Calculations on monoclinic ZnSiO₃ (C2/m) (uniaxial [010] strain of -0.75%) with GLLB-SC (remark: doubtful) yield a hole mass (harmonic mean over directions) of 1.150 m_e.
Calculations on cubic Ba₂ZrTiO₆ (barium zirconium titanium oxide) (Fm3̄m) with PBEsol yield a volume of 13.6 Å³ per atom.
Calculations on tetragonal PbTiO₂Se (P4/mmm) (in the PbTiO₂S lattice) with MACE-MPA-0 (machine-learned potential) yield a bulk modulus of 135 GPa.
Calculations on HfTaNi6 (P-6m2) with MACE-MPA-0 (machine-learned potential) yield an elastic constant C44 of 78.00 GPa, a Poisson's ratio (Hill average) of 0.312, a longitudinal speed of sound in a polycrystal of 5.244 km/s, a transverse speed of sound in a polycrystal of 2.741 km/s and an elastic Debye temperature of 392.2 K.
With r²SCAN, we obtain for trigonal Mg₄As₂O₉ (P3̄c1) (P3̄c1 ordering, 67% unlike pairs) (remark: doubtful: it includes the strain energy of another functional's geometry) a formation energy of -2.18 eV per atom.
With PBEsol, we obtain for rhombohedral CsBrF₆ (R3̄) a volume of 18.1 Å³ per atom. Experiment gives it a volume of 17.48 Å³/atom (diffraction).
Calculations on tetragonal Sr₂FeNbO₆ (strontium iron niobium oxide) (P4/mmm) (+4.5% biaxial strain in (110), no Poisson relaxation) with r²SCAN yield a theoretical band gap of 0.00 eV. Experimentally, unstrained Sr2FeNbO6 (cubic double perovskite, Fm-3m) has a band gap of 2.06 eV.
Calculations on monoclinic HfWO₅ (hafnium tungsten oxide) (Pm) with mBJ (remark: doubtful) yield an electron effective mass of 0.93 electron masses.
With PBE+D3(BJ), we obtain for trigonal PtS₂ (platinum sulfide) (P3̄m1) (remark: without LO-TO splitting) a highest zone-center phonon of 332 cm⁻¹. In the lab, PtS2 (P-3m1) shows a highest zone-centre phonon of 343 cm⁻¹ (film, Raman).
With r2SCAN+D3(BJ), we obtain for Bi3SbTe6 (Pm) (-2.4% uniaxial strain along [100]) an energy relative to the unstrained cell of 3.280 meV/atom and a uniaxial stress, positive in tension of -1.250 GPa.
Calculations on tetragonal SiS2 (I-42d) (+1.6% biaxial strain in the (001) plane, other dimensions held) with revPBE+D3(BJ) (remark: doubtful: it relaxed to a cell whose proportions differ from the given one's by over 8%) yield a lowest optical phonon at the zone centre (negative if imaginary) of 137.3 cm⁻¹.
With PBEsol+D3, we obtain for wurtzite ZnSe ((0001) in-plane biaxial strain of +3%) a volume of 23.3 Å³ per atom. In experiments on unstrained ZnSe (P63mc), the volume is 22.39 Å³/atom (diffraction).
Calculations on K4Ag2AsBi (Amm2) (+3% biaxial strain in the (001) plane) with PBEsol yield an energy relative to the unstrained cell of 4.758 meV/atom and a mean in-plane stress, positive in tension of 0.760 GPa.
With PBEsol, we obtain for tetragonal Zr₃GeO₈ (P4̄m2) an electron effective mass of 0.35 electron masses.
With rigid-ion Morse (force field), we obtain for orthorhombic BaSrTi₂O₆ (barium strontium titanium oxide) (Amm2) ((010) in-plane biaxial strain of -0.5%) (remark: doubtful) a volume of 12.4 Å³ per atom.
Calculations on hexagonal Co-Ag compound CoAg (P6̄m2) (uniaxial [112̄0] strain of -3.6%) with SevenNet-0 (machine-learned potential) yield an energy relative to the unstrained cell of 11.15 meV/atom and a uniaxial stress, positive in tension of -7.525 GPa.
With PBE, we obtain for tetragonal BiTaO₄ (bismuth tantalum oxide) (P4̄m2) a theoretical band gap of 1.15 eV. When BiTaO4 (P-1) is measured, the band gap is 2.77 eV (powder, UV-visible diffuse reflectance).
Calculations on trigonal InBiS₂ (indium bismuth sulfide) (P3m1) with r²SCAN yield an electron effective mass of 0.94 electron masses.
Calculations on tetragonal ZnGeHf₂P₄ (I4̄) with PBEsol yield a density of states within about 0.2 eV of the Fermi level of 0.357 states/eV per atom.
Calculations on HfTi3O8 (Cmmm) with PBEsol yield a lowest optical phonon at the zone centre (negative if imaginary) of -76.97 cm⁻¹ and a mean electronic relative permittivity of 7.027.
Calculations on a nanosheet of Sn₂Ge₂P₂IBr with HSE06+D3(BJ) yield a theoretical band gap of 1.35 eV.
With PBEsol, we obtain for hexagonal Co₂Ge (cobalt germanide) (P6₃/mmc) (at 15 GPa) a volume of 10.4 Å³ per atom.
Calculations on trigonal La₂YAl₃O₉ (lanthanum yttrium aluminum oxide) (P3̄m1) (+1.6% [112̄0] uniaxial strain, lateral dimensions fixed) with PBE0@PBE yield a theoretical band gap of 5.56 eV.
With PET-MAD-S 1.6 (machine-learned potential), we obtain for rhombohedral ordered W₀.₇₅Mo₀.₂₅ (R3̄m) a volume of 15.9 Å³ per atom.
With PBEsol, we obtain for In2AlN2As (P3m1) a lowest optical phonon at the zone centre (negative if imaginary) of 33.47 cm⁻¹.
Calculations on MgCd3O4 (P3m1) (-1% uniaxial strain along [0001]) with AM05 yield a theoretical smallest direct gap of 0.147 eV.
With PBE+D4, we obtain for AgLi2Sb (Fm-3m) a density of states within about 0.2 eV of the Fermi level of 0.287 states/eV per atom, a mean Fermi velocity of 6.380 10⁵ m/s, an elastic constant C11 of 44.85 GPa, an elastic constant C12 of 51.85 GPa and an elastic constant C44 of 45.45 GPa.
Calculations on Cu2InGaSe4 (I-4) (+4.5% uniaxial strain along [001], other dimensions held) with PBEsol yield an energy relative to the unstrained cell of 11.78 meV/atom and a uniaxial stress, positive in tension of 3.733 GPa.
With PBE, we obtain for a nanosheet of VSe₂ (vanadium selenide) an ionization energy of 5.60 eV.
With LDA, we obtain for trigonal Pd-Ni compound PdNi (P3̄m1) a magnetic moment of 0.48 μB per atom.
Calculations on tetragonal Pb₂ZrTiO₆ (lead zirconium titanium oxide) (P4mm) with GW (G0W0 from PBE) yield a theoretical band gap of 2.96 eV.
Calculations on trigonal TaMoSe₄ (tantalum molybdenum selenide) (P3̄m1) with PBE+D3(BJ) yield a volume of 20.6 Å³ per atom.